Hf1 S3 Se3 Ti2 in Cm, no. 8; HSE06+D3; calculated band gap: 0.52 eV
Al6 Co1 Cu3 Ni2 in Cmmm, no. 65, Fe atom occupying a Ni lattice site, on 1 of 4 sublattice sites; MACE-MPA-0 (machine-learned potential); substitution energy: 0.40 eV
ordered In₀.₇₅Ga₀.₂₅P in I2₁2₁2₁, no. 24; HSE; calculated widest gap near the Fermi level: 1.621 eV; calculated gap between filled and empty levels: 1.621 eV [measured: In0.75Ga0.25P (P63mc): band gap = 1.6 eV (nanostructure, 10 K, photoluminescence assigned to band-to-band emission)]
Ag1 Al4 Pt3 Sr2 in P-4m2, no. 115, Ca atom occupying a Sr lattice site, on 1 of 8 sublattice sites; SOGGA; density of states within about 0.4 eV of the Fermi level: 0.542 states/eV per atom
double perovskite Ca₂ScOsO₆ (010), thickness t = 5.6 Å; r²SCAN (remark: not the ground state); largest spin moment on one atom: 1.389 μB
Ca2Ir2O7 in I41/amd, N substituting for O (next to 2 Ir), 1 in 28; r²SCAN; density of states within about 0.4 eV of the Fermi level: 0.597 states/eV per atom
Cd1 K2 O2 in Pbcn, no. 60; r2SCAN+SOC; calculated widest gap near the Fermi level: 1.830 eV; calculated gap between filled and empty levels: 1.830 eV
Pd2 Se3 Sn1 Te3 in Cm, no. 8, neutral vacant Te site (5-fold site), 27-site supercell; PBEsol+DMFT; largest lasting moment of a d shell in the paramagnet: 0.036 μB; largest instantaneous moment of a d shell: 0.872 μB